Simulation summary

The (0 1 0) surface plane of GaAlS2Se (space group Cm, no. 8) (7.5 Å thick film) was studied in r2SCAN+rVV10, where its ionization energy equals 6.28 eV.
Within HSE06, the (1 1 0) surface plane of CoCu3Al4 (space group P4/mmm, no. 123) (4.1 Å thick film) is found to have a computed band gap of 0.00 eV.
The (0 1 0) surface plane of CrZrTaC3 (space group Imm2, no. 44) (4.5 Å thick film) was studied in WC (remark: doubtful: it includes the strain energy of another functional's geometry), where its surface energy equals 1.80 J/m2.
Within HISS, TiSn2S2Se4 (space group P-3m1, no. 164) is found to have a computed widest gap near the Fermi level of 0.895 eV and a computed gap between filled and empty levels of 0.895 eV.
The (1 0 1) surface plane of NbPd2Al3 (space group P4/mmm, no. 123) (5.6 Å thick film) was studied in r2SCAN+SOC (remark: doubtful), where its density of states within about 0.2 eV of the Fermi level equals 0.550 states/eV per atom.
Within mBEEF, the (0 1 0) surface plane of BaAg2Te2 (space group Pnma, no. 62) (6.9 Å thick film) (remark: doubtful: it includes the strain energy of another functional's geometry) is found to have a surface energy of 0.39 J/m2.
A neutral vacancy on the N sublattice (V_N) (site 1 of 3) in Hf6CN5 (space group P2/m, no. 10) (cell size N_atoms = 24) was studied in OFR2, where its density of states within about 0.4 eV of the Fermi level equals 0.300 states/eV per atom.
Within PBEsol, Pb substituting for Al (Pb_Al) in Ga3AlSb4 (space group C222_1, no. 20) (1/4 substitution) (remark: doubtful) is found to have a substitution energy of 1.19 eV.
The (1 0 0) surface plane of NdZnAsO (space group P4/nmm, no. 129) (4.0 Å thick film) was studied in EV93 (remark: doubtful: so small a gap may close between the k-points), where its computed band gap equals 0.05 eV. Experimentally, bulk NdZnAsO (P4/nmm) has a band gap of 1.9 eV (optical).
Within r2SCAN+SOC, the (11-20) surface of YCuSi (space group P-6m2) (12.2 Å film) (remark: doubtful: it includes the strain energy of another functional's geometry) is found to have a surface energy of 1.69 J/m2.
The (1 0 0) surface plane of Ni3Al2 (space group Fdd2, no. 43) (4.2 Å thick film) was studied in SOGGA, where its density of states within about 0.2 eV of the Fermi level equals 0.920 states/eV per atom.
A neutral vacancy on the Ga sublattice (V_Ga) (site 3 of 3) in HfRh4Ga3 (space group P4/mmm, no. 123) (cell size N_atoms = 32) was studied in r2SCAN, where its density of states within about 0.4 eV of the Fermi level equals 0.279 states/eV per atom.